DFT results

Compound; Symmetry; Case; Method; Remark; Result; expt.
Mn2 Mo1 O7 Ti1; Cm; -; MACE-MPA-0 (machine-learned potential); -; "Voigt–Reuss–Hill shear modulus 36.04 GPa; E_VRH 96.98 GPa; Poisson's ratio (Voigt–Reuss–Hill average) 0.345; longitudinal sound velocity vl (polycrystalline) 6.300 km s⁻¹; transverse wave speed cT in a polycrystalline solid 3.062 km s⁻¹; ΘD (elastic) 421.4 K"; -
Cd1 Mg1 Se1 Te1; Pmm2; on the lattice of MgZnSeTe; HSE06; -; calculated lowest direct band-gap energy E_dir 2.367 eV; -
pyrochlore La2Ti2O7; Fd-3m; +3% biaxial strain in the (001) plane, other dimensions held; r²SCAN; -; "avg. NN distance rNN 2.102 Å; shortest La–neighbor distance in the first coordination shell 2.304 Å; longest La–X distance (X = first-shell neighbor) 2.304 Å"; -
Mo1 Ti1; R-3m; -; PBE; -; "N(EF) 1.305 states/eV per atom; ⟨vF⟩ 4.083 10⁵ m/s; structural energy difference relative to the Cmmm form 256.5 meV/atom"; -
Co1 Mn1 Ni3 Pt3; P-4m2; -; MACE-MPA-0 (machine-learned potential); -; ΔEf -0.16 eV atom⁻¹; -
Al1 La2 O6 Ru1; P4/mmm; -; PBE; -; "electronic DOS in a window of about ±0.2 eV centered on the Fermi energy 0.296 states/eV per atom; spin polarization P close to the Fermi level -23.88 %"; -
niobium indium carbide MAX phase; -; -; LAK; -; electronic DOS in a window of about ±0.2 eV centered on the Fermi energy 0.443 states/eV per atom; -
rhombohedral lanthanum gallate; R-3c; -; MACE-MPA-0 (machine-learned potential); -; ΔEf -2.84 eV atom⁻¹; -
Cl1 Sc1 Te1; -; freestanding sheet, +1% uniaxial strain along a shortest lattice vector; LDA; -; ionization potential 7.02 eV; -
Bi8Te9; R-3m; +2.25% uniaxial strain along [11-20], other dimensions held; PET-MAD-S 1.6+D3(BJ) (machine-learned potential); -; "strain energy Es 3.102 meV/atom; axial stress under uniaxial loading (tensile positive) 1.212 GPa"; -
Mn2FeTe3; R-3c; -; PET-OMat-S (machine-learned potential); -; "c44 31.20 GPa; Poisson's ratio (Voigt–Reuss–Hill average) 0.193; longitudinal sound velocity vl (polycrystalline) 3.098 km s⁻¹; transverse wave speed cT in a polycrystalline solid 1.912 km s⁻¹; ΘD (elastic) 225.4 K"; -
Co2 Ge1 Lu1 Si1; I4mm; on the lattice of LaCo2GeSi; PBE; -; "avg. NN distance rNN 2.493 Å; average distance from the Lu site to its 22 nearest neighbors 3.412 Å"; -
RbTlBr4; P21/c; -; PBEsol; doubtful; "mean clamped-ion dielectric constant 4.855; direction-averaged n(0) 2.203"; -
Bi1 Ni1 Sc1; F-43m; on the lattice of ScNiSb; PBE; -; maximum atom-resolved spin moment 0.000 Bohr magnetons; -
Ca1 Co5 Hf1 Ni5; Cmm2; -; SCAN; -; "electronic DOS in a window of about ±0.4 eV centered on the Fermi energy 0.887 states/eV per atom; spin polarization P close to the Fermi level -60.55 %; maximum atom-resolved spin moment 1.736 Bohr magnetons"; -
zirconium germanate; Cmmm; -; PBEsol; -; ΔEf -2.48 eV atom⁻¹; -
Hf3 N2 O3; Cmcm; +1.5% uniaxial strain along [001]; PBE; -; conduction-band effective mass 0.91 m0; -
C; Fd-3m; +1.5% biaxial strain in the (001) plane; LDA; -; "strain energy Es 9.139 meV/atom; direction-averaged in-plane stress σip (positive for tension) 17.24 GPa"; -
C1 N1 Zr2; P4/mmm; -2.4% biaxial strain in the (001) plane; PBE; -; strain along the (001) plane normal 1.069 %; -
Mg1 S3 Se2 Zn4; R3m; -; vdW-DF-cx; -; softest optical mode frequency at q = 0 (negative if unstable) 25.97 cm-1; -
VW3; Cmmm; -; SCAN; -; "electronic DOS in a window of about ±0.2 eV centered on the Fermi energy 0.448 states/eV per atom; ⟨vF⟩ 6.347 10⁵ m/s"; -
Al3 N8 Sc5; R-3m; at 4 GPa; r²SCAN; -; mean atomic volume 10.1 A^3/atom; -
Mo; P63/mmc; -; r²SCAN; -; mean atomic volume 16.0 A^3/atom; Mo (Im-3m): volume = 15.58 Å³/atom (diffraction)
rock-salt ZnO; Fm-3m; -; GW (G0W0 from LDA); -; calculated electronic band gap 2.32 eV; ZnO (wurtzite, P63mc): band gap = 3.37 eV (bulk)
molybdenum disulfide; -; freestanding sheet, +0.5% biaxial strain in its plane; PBE; -; ionization potential 5.89 eV; -
Al1 In1 N4 Y2; P3m1; -1% biaxial strain in the (0001) plane; PBEsol; -; strain along the (0001) plane normal 1.306 %; -
Mo2 N3 Ti1; P-6m2; -; PBE; -; "electronic DOS in a window of about ±0.4 eV centered on the Fermi energy 0.464 states/eV per atom; configurational energy (P-3m1 ordering taken as zero) 17.19 meV/atom"; -
Co4 Ge1 Ni4 Si3; Pm; +2% uniaxial strain along [010], other dimensions held; PBEsol; -; electronic DOS in a window of about ±0.4 eV centered on the Fermi energy 0.807 states/eV per atom; -
Hf1 O4 Sn1; P2_1/c; +3% uniaxial strain along [001], other dimensions held; PBEsol; without LO-TO splitting; top zone-centre optical mode 732 cm-1; -
KBiRu2O6; Imm2; -3% uniaxial strain along [001]; rSCAN; -; "electronic DOS in a window of about ±0.2 eV centered on the Fermi energy 0.276 states/eV per atom; spin polarization P close to the Fermi level -98.63 %; maximum atom-resolved spin moment 1.410 Bohr magnetons"; -
Co1 Fe1; Cmmm; -; rSCAN; -; net magnetic moment μ 2.29 μB/atom; Co1 Fe1 (CuZn type, Pm-3m): saturation moment per atom = 2.35 μB (0 K, ordered state)
La3Al3N2O6; Cm; -; r2SCAN+D3(BJ); -; orientationally averaged effective hole mass (harmonic average) 3.974 m0; -